Computed values

InGaTe2 (R-3m) was studied in PBEsol, where its average volume per atom equals 27 Å^3/atom.
tetragonal Ba4BiSb (I4mm) was studied in PBE, where its average volume per atom equals 45 Å^3/atom.
Experiment gives TiSi2 (Fddd) a volume of 14.14 Å³/atom (diffraction). C49 titanium disilicide was studied in PBE, where its average volume per atom equals 14 Å^3/atom.
V2SbTeS (P21/m) was studied in PBEsol, where its average volume per atom equals 19 Å^3/atom.
Within PET-OMat-S (machine-learned potential), Li3Cl2I (I4/mmm) is found to have an average volume per atom of 21 Å^3/atom.
monoclinic ordered Sn0.5Ge0.5O2 (C2) was studied in SevenNet-0 (machine-learned potential), where its average volume per atom equals 21 Å^3/atom.
tetragonal CsTlI2Br (P4/mmm) was studied in PBE, where its average volume per atom equals 46 Å^3/atom.
trigonal HfZr2Se6 (P-31m) was studied in PET-OMat-S+D3(BJ) (machine-learned potential), where its average volume per atom equals 24 Å^3/atom.
Within PET-OMat-S (machine-learned potential), CoRh2CuAl8 (Cmmm) is found to have an average volume per atom of 16 Å^3/atom.
In experiments on ZnTe (P63mc), the volume is 27.59 Å³/atom (diffraction). wurtzite ZnTe (P63mc) was studied in PBE, where its average volume per atom equals 30 Å^3/atom.
TiZrO4 (P4/nbm) was studied in PBEsol, where its average volume per atom equals 10 Å^3/atom.
Within PBE, LiCaHSiO4 (P21) is found to have an average volume per atom of 11 Å^3/atom.
Within PET-OMat-S (machine-learned potential), tetragonal HfNi4P2 (P4_2/mnm) is found to have an average volume per atom of 12 Å^3/atom.
Within PBE, orthorhombic Si4CSn3 (Pmm2) is found to have an average volume per atom of 22 Å^3/atom.
tetragonal SrPbMgMoO6 (I-4) was studied in AM05, where its average volume per atom equals 12 Å^3/atom.
Measurements on ZrSi (Cmcm) find a volume of 17.49 Å³/atom (diffraction). Within PET-OMAD-S (machine-learned potential), beta-zirconium monosilicide is found to have an average volume per atom of 17 Å^3/atom.
In the lab, MnPtSb (F-43m) shows a volume of 19.86 Å³/atom (diffraction). cubic MnPtSb (F-43m) was studied in LDA, where its average volume per atom equals 19 Å^3/atom.
As measured, CuGaSe2 (I-42d) has a volume of 21.76 Å³/atom (293 K, diffraction). Within MACE-MPA-0 (machine-learned potential), chalcopyrite CGSe is found to have an average volume per atom of 23 Å^3/atom.
In the lab, WN (P-6m2) shows a volume of 10.23 Å³/atom (diffraction). Within PBE, delta-WN (P-6m2) is found to have an average volume per atom of 10 Å^3/atom.
monoclinic WRu3O8 (P2/m) was studied in PET-OMat-S (machine-learned potential), where its average volume per atom equals 11 Å^3/atom.
Experimentally, GeBi2Te4 (R-3m) has a volume of 29.61 Å³/atom (diffraction). Within rev-vdW-DF2, rhombohedral GeBi2Te4 (R-3m) is found to have an average volume per atom of 33 Å^3/atom.
Within PET-OMAD-S (machine-learned potential), monoclinic ZrGeSi4N8 (Pm) is found to have an average volume per atom of 12 Å^3/atom.
When NiS (P63/mmc) is measured, the volume is 13.71 Å³/atom (300 K, diffraction). Within PET-OMat-S (machine-learned potential), NiAs-type nickel sulphide is found to have an average volume per atom of 13 Å^3/atom.
Within rigid-ion Morse (force field), rhombohedral Mg2TiGeO6 (R3) is found to have an average volume per atom of 10 Å^3/atom.
orthorhombic Ta3W2C5 (Immm) was studied in PBEsol, where its average volume per atom equals 11 Å^3/atom.
monoclinic Sc2Sb2SeTe5 (Cm) was studied in MACE-MPA-0+D3(BJ) (machine-learned potential), where its average volume per atom equals 27 Å^3/atom.
cubic Zn3Pb (Pm-3m) was studied in PBE, where its average volume per atom equals 20 Å^3/atom.
Within PBEsol, orthorhombic Ru3Co (Imm2) is found to have an average volume per atom of 13 Å^3/atom.
Within PBEsol, cubic Mn3ZnN (Pm-3m) is found to have an average volume per atom of 10 Å^3/atom.
In experiments on Li2SeO4 (R-3), the volume is 12.41 Å³/atom (diffraction). Within SevenNet-0 (machine-learned potential), monoclinic lithium selenate (P2_1/c) is found to have an average volume per atom of 14 Å^3/atom.
orthorhombic Hf4Sn2SiGeO16 (Pmmm) was studied in SevenNet-0+D3(BJ) (machine-learned potential), where its average volume per atom equals 12 Å^3/atom.
Within PBE, Ga2AlP3 (P3m1) is found to have an average volume per atom of 21 Å^3/atom.